r²SCAN+rVV10 gives monoclinic thorium titanate (space group C2/c, monoclinic) a calculated largest energy gap near the Fermi level of 3.657 eV and a calculated electronic gap between occupied and empty levels of 3.657 eV.
GGA-PBEsol gives a Ga$_{Al}$ center in rhombohedral aluminum vanadium nitride (Al$_3$V$_3$N$_8$) (space group R3, rhombohedral) (sublattice concentration 1/6) a calculated largest energy gap near the Fermi level of 0.253 eV and a calculated electronic gap between occupied and empty levels of 0.253 eV.
GGA-PBE predicts that an Ag$_{Al}^{×}$ center in chalcopyrite silver aluminum disulfide (32-atom supercell) has a calculated largest energy gap near the Fermi level of 1.689 eV and a calculated electronic gap between occupied and empty levels of 0.000 eV. In experiments on undoped AgAlS2 (chalcopyrite, I-42d), the band gap is 3.13 eV.
HSE06@PBE gives rhombohedral antimony(III) sulfide (space group R$\bar{3}$m, rhombohedral) a calculated largest energy gap near the Fermi level of 0.578 eV and a calculated electronic gap between occupied and empty levels of 0.578 eV. In the lab, Sb2S3 (Pnma) shows a band gap of 1.7 eV (0 K).
r²SCAN predicts that triclinic elemental silicon (space group P$\bar{1}$, triclinic) has a calculated largest energy gap near the Fermi level of 0.394 eV and a calculated electronic gap between occupied and empty levels of 0.394 eV. Measurements on Si (crystalline, Fd-3m) find a band gap of 1.1 eV.
GGA-PBEsol predicts that triclinic GaAl$_5$As$_4$Sb$_2$ (space group P1, triclinic) has a calculated largest energy gap near the Fermi level of 0.728 eV and a calculated electronic gap between occupied and empty levels of 0.728 eV.
r²SCAN gives a Sn$_{Sb}$ center (site 2 of 2) in a sheet of BiSb$_3$O$_4$Br$_4$ (sublattice concentration 1/6) a calculated largest energy gap near the Fermi level of 0.891 eV and a calculated electronic gap between occupied and empty levels of 0.559 eV.
DFT-LDA predicts that a Va$_{Pb}^{×}$ center (site 2 of 4) in monoclinic SnPb$_4$S$_3$Te$_2$ (space group Cm, monoclinic) (30-atom supercell) has a calculated largest energy gap near the Fermi level of 0.385 eV and a calculated electronic gap between occupied and empty levels of 0.000 eV.
HSE06@PBE gives rhombohedral rubidium hexafluorobismuthate (space group R$\bar{3}$, rhombohedral) (at a (0001) biaxial strain of +2%) a calculated largest energy gap near the Fermi level of 5.213 eV and a calculated electronic gap between occupied and empty levels of 4.968 eV.
HSE06@PBE predicts that an As$_{P}$ center in orthorhombic TlPbPS$_4$ (space group Pnma, orthorhombic) (sublattice concentration 1/4) (remark: doubtful) has a calculated largest energy gap near the Fermi level of 2.223 eV.
TPSS gives a Cd$_{Zn}^{×}$ center in triclinic cadmium zinc sulfide (Cd$_3$ZnS$_4$) (space group P1, triclinic) (32-atom supercell) a calculated largest energy gap near the Fermi level of 1.520 eV and a calculated electronic gap between occupied and empty levels of 1.520 eV.
r²SCAN predicts that monoclinic hafnium titanium oxide (HfTi$_3$O$_8$) (space group Pm, monoclinic) has a calculated largest energy gap near the Fermi level of 3.224 eV and a calculated electronic gap between occupied and empty levels of 3.224 eV.
PBEsol0 gives monoclinic Rb$_2$GeS$_3$ (space group C2/m, monoclinic) a calculated largest energy gap near the Fermi level of 4.011 eV and a calculated electronic gap between occupied and empty levels of 4.011 eV.
HSE predicts that a Va$_{Zn}^{×}$ center in tetragonal zinc cadmium telluride (ZnCdTe$_2$) (space group I$\bar{4}$2d, tetragonal) (32-atom supercell) has a calculated largest energy gap near the Fermi level of 1.468 eV, a calculated electronic gap between occupied and empty levels of 0.000 eV, a net magnetic moment of the simulation cell (spin only) of 2 μB and a largest atomic spin magnetic moment of 0.213 μB.
HSE06@PBE predicts that cristobalite-type BPO4 (space group I-4) has a calculated largest energy gap near the Fermi level of 9.571 eV and a calculated electronic gap between occupied and empty levels of 9.571 eV.
GGA-PBE gives rhombohedral lanthanum scandium bismuth oxide (LaSc$_2$BiO$_6$) (space group R3, rhombohedral) a calculated largest energy gap near the Fermi level of 3.051 eV and a calculated electronic gap between occupied and empty levels of 3.051 eV.
HSE gives a neutral S interstitial in Mo2S3Se (space group P3m1) (24-atom cell) a calculated largest energy gap near the Fermi level of 0.868 eV and a calculated electronic gap between occupied and empty levels of 0.868 eV. Measurements on Mo2S3Se (alloy, P63/mmc) find an optical gap of 1.79 eV (1 layer, photoluminescence).
HSE06@PBE gives a Ga$_{Al}$ center in orthorhombic aluminium arsenide (space group Cmc2$_1$, orthorhombic) (1-in-16 doping, with -1% equibiaxial strain parallel to (10$\bar{1}$0)) a calculated largest energy gap near the Fermi level of 2.163 eV and a calculated electronic gap between occupied and empty levels of 2.163 eV. When undoped AlAs (zincblende, F-43m) is measured, the band gap is 2.15 eV (300 K, indirect, excitonic gap, photoluminescence).
PBE+D3 gives a Va$_{S}^{×}$ center (site 3 of 3) in monoclinic Zn$_5$S$_3$Se$_2$ (space group Cm, monoclinic) (30-atom supercell) a calculated largest energy gap near the Fermi level of 1.288 eV and a calculated electronic gap between occupied and empty levels of 1.288 eV.
vdW-DF-C09 predicts that a Va$_{Cd}^{×}$ center in cubic Cd$_4$Te$_3$Se (space group P$\bar{4}$3m, cubic) (32-atom supercell) has a calculated largest energy gap near the Fermi level of 0.730 eV and a calculated electronic gap between occupied and empty levels of 0.000 eV.
HSE predicts that MoPO5 (space group P4/n) (remark: doubtful) has a calculated largest energy gap near the Fermi level of 2.414 eV.
HSE06@PBE predicts that orthorhombic W$_3$MoS$_4$Se$_4$ (space group Pmm2, orthorhombic) has a calculated largest energy gap near the Fermi level of 1.230 eV and a calculated electronic gap between occupied and empty levels of 1.230 eV.
PBE+rVV10L gives WMoS3Te (space group P3m1) a calculated largest energy gap near the Fermi level of 0.261 eV and a calculated electronic gap between occupied and empty levels of 0.261 eV.
HSE gives Te substituting for Br in a sheet of AuBr (5.56% Te) (remark: doubtful: the cells may differ in a second way, such as a distortion that only some of them made, so their differences needn't come from the stated change) a calculated largest energy gap near the Fermi level of 2.016 eV, a calculated electronic gap between occupied and empty levels of 0.784 eV, a net magnetic moment of the simulation cell (spin only) of 1 μB and a largest atomic spin magnetic moment of 0.315 μB.
PBE0 predicts that BaThBr6 (space group Pmma) has a calculated largest energy gap near the Fermi level of 4.722 eV and a calculated electronic gap between occupied and empty levels of 4.722 eV.
PBEsol0 gives In2GaN3 (space group P3m1) a calculated largest energy gap near the Fermi level of 1.564 eV and a calculated electronic gap between occupied and empty levels of 1.564 eV.
HSE06@PBE gives H substituting for O in β-cristobalite SiO2 (space group I-42d) (1 in 16) a calculated largest energy gap near the Fermi level of 4.214 eV, a calculated electronic gap between occupied and empty levels of 2.121 eV, a net magnetic moment of the simulation cell (spin only) of 1 μB and a largest atomic spin magnetic moment of 0.200 μB. When undoped SiO2 (phase not stated) is measured, the band gap is 9.0 eV (indirect).
PBEsol+D3 gives Al substituting for Sn in Mg2SnSiN4 (space group I-4) (1 in 4) (remark: doubtful: the moment doesn't fit the electron count, so bands are partly filled on this k-mesh) a calculated largest energy gap near the Fermi level of 2.432 eV and a calculated electronic gap between occupied and empty levels of 0.000 eV.
PBE0@PBE gives trigonal Sn$_2$S$_3$Se (space group P3m1, trigonal) a calculated largest energy gap near the Fermi level of 1.991 eV and a calculated electronic gap between occupied and empty levels of 1.991 eV.
HSE predicts that WMo3S8 (space group Cm) has a calculated largest energy gap near the Fermi level of 1.470 eV and a calculated electronic gap between occupied and empty levels of 1.470 eV.
HSE predicts that a Va$_{N}^{×}$ center (next to 3 Si) in rhombohedral Ge$_3$Si$_3$N$_8$ (space group R3, rhombohedral) (28-atom supercell) has a calculated largest energy gap near the Fermi level of 2.182 eV, a calculated electronic gap between occupied and empty levels of 0.000 eV, a net magnetic moment of the simulation cell (spin only) of 1 μB and a largest atomic spin magnetic moment of 0.099 μB.
GGA-PBEsol predicts that a Va$_{O}^{×}$ center (site 7 of 8) in trigonal magnesium zinc oxide (MgZn$_3$O$_4$) (space group P3m1, trigonal) (48-atom supercell) has a calculated largest energy gap near the Fermi level of 1.141 eV and a calculated electronic gap between occupied and empty levels of 1.141 eV. Experimentally, MgZn3O4 (alloy, P63mc) has a band gap of 3.83 eV (film, optical absorption).